Computed values

- Co2AlSi3 [Pn-3m], (111) surface, slab: large: DFT-r2SCAN adsorption energy of H2O by r2SCAN -0.92 eV
- YPt2Cu6Au4 (011) [Immm]: RPBE (remark: on the Au side of (011), nearest to Pt and Y) barrier to splitting gaseous CO2 in RPBE 1.24 eV, transition-state energy for splitting CO2 in RPBE 1.24 eV
- W2MoTe4 [P-1]: r²SCAN+rVV10 volume 25.7 Å³ per atom
- BaCoGa6 (112) [P4/mmm]: DFT-r2SCAN surface energy 0.93 J/m²
- MgAl2O4 spinel [Fd-3m], interstitial Na: a hydrogen-like model (on r²SCAN's band mass) (remark: a hydrogen-like estimate) defect's donor level, below the conduction-band bottom 0.09 eV, defect's deepest level, from the nearer band edge 0.09 eV
- LaTaO4 [C2/c]: DFT-HSE06 theoretical band gap 5.69 eV
- GaSiTe [R-3m]: r²SCAN+rVV10 volume 26.6 Å³ per atom
- BeZn2Si3As6 [Fdd2]: DFT-r2SCAN formation energy -0.28 eV per atom
- SrCa(CO3)2 [R-3]: an estimate of Ce³⁺'s light (PBEsol ΔSCF and a learned potential's force constants, scaled to measurement) (remark: in a strongly distorted host) estimated energy of Ce³⁺'s 5d-4f emission 3.42 eV
- Y4AgGe2Si3 [R-3m]: DFT-r2SCAN density 5.20 g/cm³, energy above competing phases 51 meV/atom, cohesive energy 4.86 eV/atom, states at Fermi level 0.33 per eV per atom
- TaNi2Ir [I4/mmm], (001) surface, no spin: DFT-r2SCAN surface energy 2.72 J/m²
- LiTiW3Si8N16 [P63/mmc]: DFT-r2SCAN elongation of the equilibrium shape 1, flatness of the equilibrium shape 9.59, share of the equilibrium shape on its main form of face 83 %, mean surface energy of the equilibrium shape 0.67 J/m², sphericity of the equilibrium shape 0.45